With WC, we obtain for tetragonal HfNb$_2$N$_3$ (space group P4/mmm) an electronic density of states near the Fermi level (within about 0.4 eV) of 0.449 states/eV per atom. With revTPSS, we obtain for cubic FeNi (space group Pm$\bar{3}$m) a V/N of 11.1 A^3/atom. In experiments on FeNi (P4/mmm), the volume is 11.49 Å³/atom (diffraction). With PBEsol, we obtain for cubic Fe$_3$Ni (space group Fm$\bar{3}$m) (at 9 GPa) a calculated band gap of 0.00 eV. With HSEsol, we obtain for trigonal Hg$_3$In$_2$S$_6$ (space group P3m1) (uniaxial strain ∥ [11$\bar{2}$0]: +3%) (remark: doubtful: the step to a band edge, which was taken from another method's bands, may not hold here) a calculated band gap of 0.00 eV. With PBE, we obtain for tetragonal SrCdBiF (space group P4/nmm) a calculated band gap of 0.48 eV. Calculations on monoclinic In$_2$TeS (space group P2$_1$/m) with PBEsol yield an electron band mass of 0.24 m_e. Calculations on TlInP2 (space group R3m) with MACE-MPA-0 (machine-learned potential) yield a V/N of 27.3 A^3/atom. Calculations on trigonal Ge$_5$C$_7$ (space group P3m1) ((0001) plane strained biaxially by -2%) with rVV10 (remark: doubtful) yield an E$_{strained}$ − E$_{unstrained}$ of 11.79 meV atom⁻¹. With PET-OMat-S+D3(BJ) (machine-learned potential), we obtain for hexagonal Al$_2$SeS (space group P$\bar{6}$m2) a G$_{VRH}$ of 19.03 GPa, a Young's modulus (Voigt–Reuss–Hill average) of 47.67 GPa, an elastic stiffness coefficient c$_{11}$ of 97.97 GPa, an elastic stiffness coefficient c$_{12}$ of 29.49 GPa, an elastic stiffness coefficient c$_{13}$ of 11.03 GPa and an elastic stiffness coefficient c$_{33}$ of 34.34 GPa. Calculations on a 2D form of Al$_4$TeSe$_2$S (strained +1.5% along both in-plane axes) with HSE06@PBE yield a calculated smallest direct gap of 2.427 eV. Calculations on orthorhombic ScVNb$_2$O$_8$ (space group C222) with WC yield an electronic density of states near the Fermi level (within about 0.4 eV) of 0.369 states/eV per atom, a spin polarization near E$_F$ of 87.28 % and a maximum local spin moment of 1.595 μ_B. With PBEsol, we obtain for A15 Nb$_3$Rh ((001) plane strained biaxially by -0.8%) a V/N of 16.4 A^3/atom. In the lab, unstrained Nb3Rh (Pm-3n) shows a volume of 16.73 Å³/atom (diffraction). With PBE, we obtain for a 2D form of MoWS$_4$ (strained +6% along both in-plane axes) an ionization potential (IP) of 5.56 eV. With GFN1-xTB (tight binding), we obtain for GaAs (space group P63/mmc) a bulk modulus K of 65 GPa. Measurements on GaAs (F-43m) find a bulk modulus of 74.8 GPa (single crystal, 300 K, from single-crystal elastic constants). With PBEsol, we obtain for orthorhombic In$_2$GaSb$_2$Bi (space group Imm2) (uniaxial strain ∥ [001]: -3%) a lattice parameter along the a axis of 4.625 Å, a cell length b of 4.639 Å, a unit cell dimension c of 18.68 Å, a density of 6.232 g/cm3, a mean nearest-neighbor separation of 2.763 Å and a minimum first-shell distance around Ga of 2.700 Å. Calculations on tetragonal YSi$_2$TaO$_8$ (space group I$\bar{4}$) with MACE-MPA-0 (machine-learned potential) yield a G$_{VRH}$ of 88.73 GPa, a Young's modulus (Voigt–Reuss–Hill average) of 232.2 GPa, an elastic stiffness coefficient c$_{11}$ of 378.3 GPa, an elastic stiffness coefficient c$_{12}$ of 169.7 GPa, an elastic stiffness coefficient c$_{13}$ of 129.7 GPa and an elastic stiffness coefficient c$_{33}$ of 253.7 GPa. With PBEsol, we obtain for Ga2NP (space group R3m) a density of 4.926 g/cm3, a mean nearest-neighbor separation of 2.064 Å, a lattice parameter along the a axis of 3.510 Å and a unit cell dimension c of 17.48 Å. With r2SCAN, we obtain for orthorhombic NiCu$_3$ (space group Cmmm) (ε$_{biax}$ = +2.4% in the (100) plane, all other strains zero) an electronic density of states near the Fermi level (within about 0.2 eV) of 0.481 states/eV per atom and a mean carrier speed at the Fermi energy of 5.194 10⁵ m/s. Calculations on cubic KNaVF$_6$ (space group F$\bar{4}$3m) ((001) plane strained biaxially by -2%) with MACE-MPA-0 (machine-learned potential) yield an E$_{strained}$ − E$_{unstrained}$ of 2.715 meV atom⁻¹ and an average in-plane stress (tensile positive) of -1.360 GPa. With PET-OMat-S (machine-learned potential), we obtain for trigonal GaAl$_5$P$_3$As$_3$ (space group P3m1) (remark: without LO-TO splitting) a highest optical phonon frequency at Γ of 449 cm^-1. Calculations on B2 WMo (relaxed from the CsCl structure type) with PET-OMat-S (machine-learned potential) yield a V/N of 16.0 A^3/atom. With vdW-DF-cx, we obtain for CdCl2-type cobalt dichloride (space group R$\bar{3}$m) (uniaxial strain ∥ [11$\bar{2}$0]: +0.8%) (remark: without LO-TO splitting) a highest optical phonon frequency at Γ of 277 cm^-1. With PBEsol, we obtain for ScCu2AlO4 (space group P-3m1) an elastic stiffness coefficient c$_{33}$ of 476.4 GPa, an elastic stiffness coefficient c$_{44}$ of 25.92 GPa, a Poisson's ratio (Voigt–Reuss–Hill average) of 0.342, a polycrystalline longitudinal sound velocity of 6.968 km s⁻¹, an aggregate shear-wave velocity V$_S$ of 3.415 km s⁻¹ and a Debye temperature (elastic) of 509.2 K. With HSE06@PBE, we obtain for trigonal Ga$_8$TeSe$_7$ (space group P3m1) ((0001) plane strained biaxially by -0.8%) a calculated band gap of 1.23 eV. With SevenNet-l3i5 (machine-learned potential), we obtain for cubic strontium zirconium oxide (space group Pm$\bar{3}$m) (at 5 GPa) a V/N of 14.3 A^3/atom. In the lab, SrZrO3 (Pnma) at ambient pressure shows a volume of 13.79 Å³/atom (diffraction). With PBEsol, we obtain for rhombohedral In$_2$GeGa$_2$Te$_5$ (space group R3m) ((0001) plane strained biaxially by -0.5%) a perpendicular strain ε$_⊥$ along the (0001) normal of 0.570 %. Calculations on a 2D form of ReSSe with LDA yield a work function of 4.64 eV. With rev-vdW-DF2, we obtain for hexagonal WMo$_3$Se$_2$Te$_6$ (space group P$\bar{6}$m2) a V/N of 24.1 A^3/atom. With PBE, we obtain for orthorhombic PdCoB$_2$ (space group Pmn2$_1$) (keeping the FeCoB$_2$ lattice) an electronic density of states near the Fermi level (within about 0.2 eV) of 0.554 states/eV per atom. With PBE0@PBE, we obtain for a 2D form of HfSn$_3$Se$_6$S$_2$ (strained +0.75% along both in-plane axes) an ionization potential (IP) of 7.02 eV. Calculations on monoclinic Bi$_4$AsO$_4$Br (space group C2/m) ((001) plane strained biaxially by -1%) with PBE yield a calculated band gap of 0.00 eV. With GFN1-xTB (tight binding), we obtain for rutile titania (space group P4$_2$/mnm) ((001) plane strained biaxially by +1.5%) an electron band mass of 1.18 m_e. When unstrained TiO2 (anatase, I41/amd) is measured, the electron mass is 1 m_e (single crystal).